Calculated properties

## ordered In0.25Ga0.75As (No. 38), +4.5% biaxial strain in the (001) plane, other dimensions held
GGA-PBEsol results
lowest zone-centre optic mode frequency (negative when imaginary): 53.18 cm⁻¹

## Al10W3TaTi2 (No. 99)
PET-MAD-S 1.6 (machine-learned potential) results
lowest zone-centre optic mode frequency (negative when imaginary): 61.64 cm⁻¹

## IrPtRu3Si5 (No. 99)
MACE-MPA-0 (machine-learned potential) results
lowest zone-centre optic mode frequency (negative when imaginary): -83.75 cm⁻¹

## ordered Mg0.5Zn0.5O (No. 115), +2.4% biaxial strain in the (100) plane
DFT-LDA results
remark: doubtful
lowest zone-centre optic mode frequency (negative when imaginary): 185.1 cm⁻¹

## lanthanum lutetium oxide (No. 167)
MS2 results
lowest zone-centre optic mode frequency (negative when imaginary): -112.8 cm⁻¹

## alpha-TiNBr (Pmmn)
DFT-LDA results
lowest zone-centre optic mode frequency (negative when imaginary): 75.09 cm⁻¹

## Sn3SiC4 (P-43m), +1.6% biaxial strain in the (001) plane, other dimensions held
DFT-LDA results
lowest zone-centre optic mode frequency (negative when imaginary): 141.5 cm⁻¹
ε∞ (isotropic average): 9.298
orientationally averaged refractive index in the long-wavelength limit: 3.049

## zinc-blende aluminium arsenide, +4.5% uniaxial strain along [001], other dimensions held
GGA-PBE results
lowest zone-centre optic mode frequency (negative when imaginary): 327.8 cm⁻¹
ε∞ (isotropic average): 10.02
experiment: unstrained AlAs (zinc-blende, F-43m): electronic permittivity 8.2

## ordered InTe0.5Se0.5, 2D sheet, +0.75% biaxial strain in its plane
PET-OMat-S (machine-learned potential) results
lowest zone-centre optic mode frequency (negative when imaginary): 33.68 cm⁻¹

## Ta4Ge3C (P-43m)
GGA-PBEsol results
lowest zone-centre optic mode frequency (negative when imaginary): -69.36 cm⁻¹

## WSnO5 (No. 107)
PET-MAD-S 1.6 (machine-learned potential) results
lowest zone-centre optic mode frequency (negative when imaginary): -157.5 cm⁻¹

## Al4CoMo (No. 166)
EAM (force field) results
remark: doubtful: it relaxed to a cell whose proportions differ from the given one's by over 8%
lowest zone-centre optic mode frequency (negative when imaginary): 96.31 cm⁻¹

## ordered Si0.5Ge0.25Sn0.25 (No. 115), +1% biaxial strain in the (001) plane
revPBE results
lowest zone-centre optic mode frequency (negative when imaginary): 82.71 cm⁻¹

## ordered AlP0.5As0.5 (No. 160), -1.5% uniaxial strain along [11-20]
GGA-PBE results
lowest zone-centre optic mode frequency (negative when imaginary): 88.82 cm⁻¹

## γ-gallium(II) selenide, +1.2% biaxial strain in the (0001) plane
DFT-LDA results
lowest zone-centre optic mode frequency (negative when imaginary): 57.30 cm⁻¹

## ordered In0.5Ga0.25Al0.25Sb (No. 156), -1.2% biaxial strain in the (0001) plane
GGA-PBEsol results
lowest zone-centre optic mode frequency (negative when imaginary): 25.22 cm⁻¹

## HgPbS2 (No. 115)
r2SCAN meta-GGA results
lowest zone-centre optic mode frequency (negative when imaginary): 14.37 cm⁻¹

## InAlP2 (P-4m2), +0.5% biaxial strain in the (001) plane
GGA-PBE results
lowest zone-centre optic mode frequency (negative when imaginary): 100.8 cm⁻¹
ε∞ (isotropic average): 9.479
orientationally averaged refractive index in the long-wavelength limit: 3.079
experiment: InAlP2 (alloy, F-43m): refractive index 2.9251 (film, at 1735.21 nm, spectroscopic ellipsometry at 1.735 µm)

## trisodium arsenide (No. 194)
GGA-PBEsol results
lowest zone-centre optic mode frequency (negative when imaginary): 60.00 cm⁻¹

## ordered Ba0.5Ca0.5GeO3 (No. 123)
rigid-ion Morse (force field) results
lowest zone-centre optic mode frequency (negative when imaginary): 138.1 cm⁻¹

## ordered LiTa0.5Nb0.5Se3 (No. 146)
MACE-MPA-0 (machine-learned potential) results
lowest zone-centre optic mode frequency (negative when imaginary): 31.67 cm⁻¹

## AlB2-type hafnium diboride
r2SCAN meta-GGA results
lowest zone-centre optic mode frequency (negative when imaginary): 448.1 cm⁻¹

## rutile stannic oxide, -0.75% biaxial strain in the (110) plane
rigid-ion Morse (force field) results
lowest zone-centre optic mode frequency (negative when imaginary): 165.5 cm⁻¹

## ordered W0.5Mo0.5Te2, 2D sheet, -0.8% biaxial strain in its plane
r2SCAN meta-GGA results
lowest zone-centre optic mode frequency (negative when imaginary): 75.51 cm⁻¹

## ordered Ge0.25Si0.75 (No. 31), +1.5% biaxial strain in the (010) plane
SevenNet-l3i5 (machine-learned potential) results
lowest zone-centre optic mode frequency (negative when imaginary): 109.5 cm⁻¹

## cubic cesium lead trifluoride, +2% biaxial strain in the (001) plane, other dimensions held
GGA-PBE results
remark: doubtful
lowest zone-centre optic mode frequency (negative when imaginary): -54.53 cm⁻¹

## niobium monophosphide (No. 109), at 2 GPa
PET-OMAD-S+D3(BJ) (machine-learned potential) results
lowest zone-centre optic mode frequency (negative when imaginary): 181.8 cm⁻¹

## L12 Pd3Sn (Pm-3m), +1% uniaxial strain along [111], other dimensions held
GGA-PBEsol results
lowest zone-centre optic mode frequency (negative when imaginary): 107.3 cm⁻¹

## ordered Ga0.25Al0.75N (No. 156)
GGA-PBE results
lowest zone-centre optic mode frequency (negative when imaginary): 131.1 cm⁻¹
ε∞ (isotropic average): 4.839

## MgCd2Se3 (No. 119)
GGA-PBEsol results
lowest zone-centre optic mode frequency (negative when imaginary): 41.38 cm⁻¹

## hcp magnesium metal
GGA-PBE results
lowest zone-centre optic mode frequency (negative when imaginary): 126.6 cm⁻¹

## ordered K0.5Na0.5Cl (No. 166)
GGA-PBE results
lowest zone-centre optic mode frequency (negative when imaginary): 103.9 cm⁻¹